{"formula": "CsRbNaScF6", "sg": "P4_2/mmc, No. 131", "xc": "PBEsol", "remark": "doubtful", "electron effective mass [electron masses]": 7.37}
{"formula": "KNaNb2O6", "sg": "R3, No. 146", "xc": "SevenNet-0 (machine-learned potential)", "lowest optical phonon at the zone centre (negative if imaginary) [cm⁻¹]": 63.96}
{"formula": "Ti2N2O", "sg": "Cmc21", "xc": "LDA", "remark": "doubtful", "hole mass (harmonic mean over directions) [m_e]": 1.880}
{"formula": "AlAsS2Se2", "sg": "P-4, No. 81", "case": "+2% strain along [110], no Poisson relaxation", "xc": "PBE+D3(BJ)", "mean distance to the nearest neighbour [Å]": 2.293, "shortest distance from Al to its first shell of neighbours [Å]": 2.282, "longest distance from Al to its first shell of neighbours [Å]": 2.422}
{"formula": "Hg2SeTe", "sg": "P-4m2", "xc": "Stillinger-Weber (force field)", "lowest optical phonon at the zone centre (negative if imaginary) [cm⁻¹]": 58.26}
{"formula": "SiGe", "sg": "P3m1, No. 156", "case": "uniaxial [0001] strain of +1%", "xc": "GFN1-xTB (tight binding)", "volume [Å³ per atom]": 23.2}
{"formula": "Li5SbO", "sg": "F-43m, No. 216", "xc": "PBEsol", "hole mass (harmonic mean over directions) [m_e]": 0.261}
{"formula": "VSn2PtS8", "case": "sheet, -0.8% biaxial strain in its plane", "xc": "PET-OMat-S (machine-learned potential)", "energy relative to the unstrained cell [meV/atom]": 1.260, "mean in-plane stress, positive in tension [N/m]": -0.682}
{"formula": "WMoSb2Cl2", "sg": "P-6m2, No. 187", "xc": "LDA", "calculated band gap [eV]": 0.00}
{"formula": "PbHgS2", "sg": "P-4m2, No. 115", "xc": "RPBE", "volume [Å³ per atom]": 32.8}
{"formula": "Sn3GeTe3Se", "sg": "R3m, No. 160", "case": "biaxially strained by -3% in the (0001) plane", "xc": "PBE", "energy relative to the unstrained cell [meV/atom]": 8.596, "mean in-plane stress, positive in tension [GPa]": -1.353}
{"formula": "beta-GaS", "xc": "PBE+D3(BJ)", "lowest optical phonon at the zone centre (negative if imaginary) [cm⁻¹]": 20.57}
{"formula": "W2SSe3", "case": "sheet, +1.6% in-plane uniaxial strain perpendicular to the shortest lattice vector", "xc": "Stillinger-Weber (force field)", "energy relative to the unstrained cell [meV/atom]": 3.000, "uniaxial stress, positive in tension [N/m]": 1.950}
{"formula": "hexagonal InGaO3", "sg": "P6_3/mmc, No. 194", "case": "uniaxial [0001] strain of -1.5%", "xc": "PBE0@PBE", "calculated band gap [eV]": 3.90, "expt.": "unstrained InGaO3 (β-Ga2O3 type, C2/m): band gap = 3.3 eV (approximate)"}
{"formula": "AlAg", "sg": "C2/m, No. 12", "xc": "EAM (force field)", "volume [Å³ per atom]": 16.7, "expt.": "AlAg (R-3m): volume = 17.18 Å³/atom (diffraction)"}
{"formula": "Li6F5Br", "sg": "P2/m", "xc": "GLLB-SC", "calculated band gap [eV]": 6.03}
{"formula": "SnPtS4", "case": "sheet, uniaxially strained by +1% along a shortest lattice vector", "xc": "r2SCAN", "electron effective mass [electron masses]": 0.51}
{"formula": "PdNi", "sg": "Pm-3m, No. 221", "xc": "PBE", "density [g/cm³]": 10.31, "mean distance to the nearest neighbour [Å]": 2.585, "lattice constant a [Å]": 2.984, "shortest distance from Pd to another atom [Å]": 2.585}
{"formula": "SrCaRh3O8", "sg": "R3m, No. 160", "xc": "PBEsol", "magnetic moment [μB per atom]": 0.04}
{"formula": "HfTaSSe3", "sg": "P3m1, No. 156", "case": "at the lattice parameters of HfVSSe3", "xc": "rev-vdW-DF2", "density of states within about 0.4 eV of the Fermi level [states/eV per atom]": 0.340}
{"formula": "SrSc2SnO6", "sg": "R32, No. 155", "xc": "PBE", "remark": "doubtful", "hole mass (harmonic mean over directions) [m_e]": 1.629}
{"formula": "MgScGaO4", "sg": "R3m, No. 160", "case": "uniaxial [0001] strain of +3%", "xc": "PBE", "energy relative to the unstrained cell [meV/atom]": 5.184, "uniaxial stress, positive in tension [GPa]": 4.930}
{"formula": "karrooite (MgTi2O5)", "sg": "Cmcm, No. 63", "xc": "SevenNet-l3i5 (machine-learned potential)", "formation energy [eV per atom]": -3.00, "expt.": "formation enthalpy = -2509 kJ/mol (298 K, NIST-JANAF thermochemical tables)"}
{"formula": "Co3NiC2", "sg": "Pm", "case": "-1.2% biaxial strain in the (001) plane", "xc": "RPBE", "volume [Å³ per atom]": 9.4}
{"formula": "YCl3", "sg": "P6_3/m, No. 176", "case": "uniaxial [0001] strain of -1.6%", "xc": "PBEsol", "volume [Å³ per atom]": 23.1, "expt.": "unstrained YCl3 (C2/m): volume = 31.05 Å³/atom (diffraction)"}
{"formula": "2H-SiC", "sg": "P6_3mc, No. 186", "case": "biaxially strained by +1.2% in the (10-10) plane", "xc": "GFN1-xTB (tight binding)", "lowest optical phonon at the zone centre (negative if imaginary) [cm⁻¹]": 235.0}
{"formula": "YScInN3", "sg": "I4mm", "xc": "PBE", "remark": "doubtful", "electron effective mass [electron masses]": 0.31}
{"formula": "In2PAs", "sg": "P-4m2, No. 115", "case": "biaxially strained by +0.8% in the (110) plane", "xc": "PBEsol", "lowest optical phonon at the zone centre (negative if imaginary) [cm⁻¹]": 55.58}
{"formula": "Ga3InSb4", "sg": "P-43m, No. 215", "xc": "rSCAN", "remark": "doubtful: the gap is so narrow that the bands may be crossed or inverted", "calculated smallest direct gap [eV]": 0.140, "expt.": "Ga0.75In0.25Sb (alloy, F-43m): band gap = 0.5 eV (polycrystal, 300 K, electrical and optical)"}
{"formula": "Ag2PbO2", "sg": "C2/c, No. 15", "case": "(001) plane strained biaxially by +3%, remaining dimensions unchanged", "xc": "PBE", "electron effective mass [electron masses]": 0.73}
{"formula": "Pb4SSe2Te", "sg": "R3m, No. 160", "xc": "PET-OMat-S (machine-learned potential)", "remark": "without LO-TO splitting", "highest zone-center phonon [cm⁻¹]": 187}
{"formula": "TaMoO4", "sg": "Pm", "xc": "rev-vdW-DF2", "formation energy [eV per atom]": -2.28}